crystal, space group, system, measured, functional, mean atomic volume [Å³/atom]
magnesia, -, -, volume = 9.34 Å³/atom (diffraction), vdW-DF-cx, 9.7
Al3As2N, I-4m2, pressurized to 12 GPa, -, GGA-PBEsol, 15.9
HfIrLiSn, F-43m, -, -, LDA, 16.0
distrontium copper trioxide, Immm, -, volume = 14.54 Å³/atom (diffraction), MS-B86bl, 15.0
InGaB2N4, I-42m, -0.8% biaxial strain in the (110) plane, -, r²SCAN, 9.1
CNbTi, I41md, -, -, HSE, 13.4
Al2CuPd, P4/mmm, -, -, PET-OMAD-S (machine-learned potential), 13.5
SrIrGe2, R-3m, +1.5% biaxial strain in the (0001) plane, -, HSE12s, 21.4
cubic Cl3CsHg, Pm-3m, -, volume = 32.20 Å³/atom (diffraction), PBEsol+SOC, 29.1
Mg5O6Zn, R32, +0.5% biaxial strain parallel to (0001), -, r²SCAN, 11.1
ZrRhPdAl, I-4m2, -, -, LDA, 15.4
CdPb6STe6, R3m, -1.5% biaxial strain parallel to (0001), -, r²SCAN, 32.1